Computed values

Rb3AuGe4 (Pmmn), on the lattice of Cs3AuGe4 by DFT-r2SCAN (remark: doubtful) → electron effective mass 0.38 m_0
BSeS (P-1) by rVV10 → orientationally averaged effective hole mass (harmonic average) 0.732 m_0, Voigt–Reuss–Hill shear modulus 10.00 GPa, E_VRH 25.15 GPa, Poisson's ratio from the Hill-averaged bulk and shear moduli 0.258
PbFCl, two-dimensional (2D) nanosheet by DFT (LDA) → electron effective mass 0.56 m_0
triclinic AgSb2Cl12 (P-1, triclinic) by rVV10 → wavenumber of the lowest-lying optical phonon at the Brillouin zone centre (negative if imaginary) 40.62 1/cm
Mg2HfPb (P4/mmm) by DFT-HSE06 → D(E) averaged from about 0.2 eV below to about 0.2 eV above E_F 0.350 states/eV per atom, ⟨v_F⟩ 7.321 10⁵ m/s
tetragonal CaLi2GeSe4 (I-42m, tetragonal) by AM05 → formation energy -1.06 eV per atom
trigonal Cu2MgCaAs2 (P-3m1, trigonal) by r²SCAN+D3(BJ) (remark: doubtful: it includes the strain energy of another functional's geometry) → formation energy -0.69 eV per atom
rhombohedral MgGeO3 (R3, rhombohedral), R3 order with 62% unlike pairs by SevenNet-0 (machine-learned potential) → V/N 10.1 A^3/atom [experiment: MgGeO3 (C2/c): volume 10.88 Å³/atom (293 K, diffraction)]